Computed values

Task: estimate the PET-OMat-S (machine-learned potential) result for SnSi4 in R-3m (ε_biax = -1.2% in the (10-10) plane).
Answer: E(ε) − E(0) 3.168 meV/atom and average in-plane normal stress (+ tensile, − compressive) -1.836 GPa

Task: estimate the EAM (force field) result for NiCu2 in Fm-3m.
Answer: min. optical phonon freq. at Γ (imag. as negative) 178.1 1/cm

Q: What does PBEsol give for NaLiMn4S8 in F-43m (ε_biax = +0.5% in the (110) plane)?
A: The maximum spin magnetic moment on a single atom is 2.511 μ_B, the E(ε) − E(0) is 0.215 meV/atom and the average in-plane normal stress (+ tensile, − compressive) is 0.444 GPa.

Task: estimate the PBEsol result for Sn3Sb4 in P6_3/m.
Answer: ρ 7.239 g cm⁻³, average distance from each atom to its closest neighbor 3.098 angstrom, unit-cell edge length a 9.874 angstrom, c-axis lattice parameter 4.581 angstrom and average distance from the Sb site to its 3 nearest neighbors 3.120 angstrom

Q: What does PET-OMAD-S (machine-learned potential) give for SrBi in Cmcm (pressure: 6 GPa)?
A: The mean atomic volume is 30.9 Å³ per atom.

Task: estimate the r2SCAN result for Ga3P2As in I-4m2.
Answer: mean atomic volume 21.0 Å³ per atom

Q: What does rev-vdW-DF2 give for Sn3Si2C3 in P3m1 (remark: doubtful: it includes the strain energy of another functional's geometry)?
A: The ΔHf is 0.59 eV atom⁻¹.

Q: What does PBEsol give for wüstite (FeO) (uniaxially strained by +4.5% along [111], zero transverse strain)?
A: The average distance from each atom to its closest neighbor is 2.157 angstrom, the shortest Fe–neighbor distance in the first coordination shell is 2.157 angstrom and the maximum first-shell Fe–neighbour separation r_max is 2.157 angstrom.

Q: What does r2SCAN+rVV10 give for SnReS4 in P2/m (pressure: 6 GPa)?
A: The mean atomic volume is 18.2 Å³ per atom.

Q: What does LDA give for Fe3Co3Mg2C2 in P4mm (+1% uniaxial strain along [110])?
A: The DOS within ~0.2 eV of EF is 0.816 states/eV per atom, the spin polarization around the Fermi energy is -61.45 % and the maximum spin magnetic moment on a single atom is 1.369 μ_B.

Q: What does PBE+D3(BJ) give for W2S3Se in P3m1?
A: The ΔHf is -0.84 eV atom⁻¹.

Q: What does MACE-MPA-0 (machine-learned potential) give for HfGeSiO6 in P2?
A: The ΔHf is -2.72 eV atom⁻¹.

Task: estimate the PBE result for In3GaAl2N6 in Cm (+2% equibiaxial strain in (100), other strain components zero).
Answer: average distance from each atom to its closest neighbor 2.019 angstrom, shortest Al–neighbor distance in the first coordination shell 1.911 angstrom and maximum first-shell Al–neighbour separation r_max 2.002 angstrom

Q: What does MACE-MPA-0 (machine-learned potential) give for Pb3ZrTi2O9 in Cmmm?
A: The mean atomic volume is 13.4 Å³ per atom.

Q: What does EAM (force field) give for TaCo3 in R-3m?
A: The mean atomic volume is 12.3 Å³ per atom.
When TaCo3 (R-3m) is measured, the volume is 12.21 Å³/atom (diffraction).

Q: What does PBE+D3 give for rutile SnO2 in P42/mnm (+2% biaxial strain in the (001) plane)?
A: The mean atomic volume is 13.0 Å³ per atom.
In experiments on unstrained SnO2 (P42/mnm), the volume is 11.91 Å³/atom (diffraction).